rhombohedral Cu3K2RbP2 (space group R-3m), uniaxial strain ε = +2.25% along [11-20] | DFT-LDA | calculated band-gap energy 1.2 eV
monoclinic PtTiHfS6 (space group Cm) | HISS | calculated band-gap energy 1.9 eV
tetragonal PtBaSi3 (space group I4mm) | revTPSS | calculated band-gap energy 0.0 eV; vs measured: band gap = 0 eV (BaNiSn3 type, a metal, no gap)
orthorhombic inverse perovskite Sr3SiO | HSE | calculated band-gap energy 0.8 eV; vs measured: optical gap = 0.84 eV (from a Tauc plot for a direct gap, at room temperature, by diffuse reflectance, on a pressed powder)
double perovskite strontium aluminum niobate, +2.25% biaxial strain in (111), no Poisson relaxation | AM05 | calculated band-gap energy 2.9 eV
tetragonal Al4Ru5Nb (space group P4/mmm) | GGA-PBEsol | calculated band-gap energy 0.0 eV
cubic BiIrTi6 (space group Pm-3), external pressure of 1.5 GPa | HSE | calculated band-gap energy 0.0 eV
orthorhombic red lead (Pb3O4) (space group Pbam), uniaxial strain ε = -0.5% along [100] | r²SCAN | calculated band-gap energy 1.3 eV; vs measured: unstrained Pb3O4 (red lead, P42/mbc): band gap = 2.14 eV
C4H6N4O3S2 (space group P-1), at 3 GPa | HISS | calculated band-gap energy 4.8 eV
rhombohedral GaSCl (space group R3m) | rev-vdW-DF2 | calculated band-gap energy 2.4 eV
monoclinic CuAu3Re (space group C2/c), -3% biaxial strain in (100), no Poisson relaxation | N12 | calculated band-gap energy 0.0 eV
Nb5Pd (space group Cmmm) | r²SCAN | calculated band-gap energy 0.0 eV